| Crystal | Symmetry | Case | Functional | Remark | E_form [eV per atom] | observed |
|---|---|---|---|---|---|---|
| HfTiSiGe | Pm | - | r²SCAN+rVV10 | doubtful: it includes the strain energy of another functional's geometry | -0.8 | - |
| Zn6SSe5 | Cm | - | r2SCAN | - | -0.9 | - |
| YTaO4 | P21 | - | MACE-MPA-0 (machine-learned potential) | - | -3.3 | YTaO4 (M' monoclinic, P2/c): formation enthalpy = -2067 kJ/mol (powder, 298 K, oxide melt solution calorimetry with literature oxide enthalpies) |
| ordered AlSb0.5As0.5 | P-4m2 | 3 + 3 superlattice | LDA | - | -0.3 | - |
| HfGeZr2O8 | P1 | 2 + 2 superlattice | PBE | - | -3.0 | - |
| Co2PdPtNi2 | P3m1 | 2 + 2 superlattice | PBEsol | - | 0.1 | - |
| WSiC2 | P63mc | - | PET-MAD-S 1.6 (machine-learned potential) | - | 0.2 | - |
| PdPtAu2 | P-6m2 | 2 + 2 superlattice | PET-OMat-S (machine-learned potential) | - | 0.0 | - |
| MnCdPI | P3m1 | - | MACE-MPA-0 (machine-learned potential) | - | -0.1 | - |
| TaMoSe4 | P-6m2 | - | optB88-vdW | doubtful: it includes the strain energy of another functional's geometry | -0.7 | - |
| Y2PtAuZn2 | P4mm | 1 + 1 superlattice | PBE | doubtful: it includes the strain energy of another functional's geometry | -0.7 | - |
| NaLiSe2 | P3m1 | - | PET-OMAD-S (machine-learned potential) | - | -0.8 | - |
| CsVBr3 | P63/mmc | - | r2SCAN | not the ground state | -1.8 | - |
| TiPtGe2 | Pmn21 | - | PBEsol | - | -0.5 | - |
| CoIrAl2 | P4/mmm | - | PBE | doubtful: it includes the strain energy of another functional's geometry | -0.7 | - |
| InAlO3 | Cm | - | revPBE | - | -2.0 | - |
| Nb3AsP2 | Imm2 | - | PBE | - | -0.9 | - |
| ZrS2 | - | sheet | LDA | - | -1.7 | - |
| Ti2InN MAX phase | - | - | r2SCAN | - | -1.2 | - |
| Mg2CdAsP | Pmm2 | 3 + 3 superlattice | MACE-MPA-0 (machine-learned potential) | - | -0.4 | - |
| Ti6AlInC2 | P4/mmm | 1 + 1 superlattice | PBEsol | - | -0.6 | - |
| ordered PdGe0.5Si0.5 | Pmn21 | - | r²SCAN+D3(BJ) | doubtful: it includes the strain energy of another functional's geometry | -0.5 | - |
| Bi2SeTe2 | - | free-standing 2D crystal | PBE+D3(BJ) | - | -0.2 | - |
| WFe2Al | Fm-3m | - | PBE | doubtful: it includes the strain energy of another functional's geometry | -0.2 | - |
| Mg2AuAgZn2 | P-6m2 | - | PBE | - | -0.3 | - |
| Mo2W2S4Se3Te | Pm | 1 + 1 superlattice | PET-OMAD-S+D3(BJ) (machine-learned potential) | - | -0.8 | - |
| Al3PSb2 | Imm2 | - | r2SCAN | - | -0.4 | - |
| Cd3SSeTe | Cm | - | r2SCAN | doubtful: it includes the strain energy of another functional's geometry | -0.7 | - |
| W2CrMoN4 | P-6m2 | 2 + 2 superlattice | PBEsol | - | -0.6 | - |
| In2Ga2P2SbAs | P3m1 | 1 + 1 superlattice | PBE | - | -0.2 | - |
| HfSTe | - | sheet | MACE-MPA-0 (machine-learned potential) | doubtful: it includes the strain energy of another functional's geometry | -1.2 | - |
| PdAuSn8 | C222 | - | r2SCAN | - | -0.1 | - |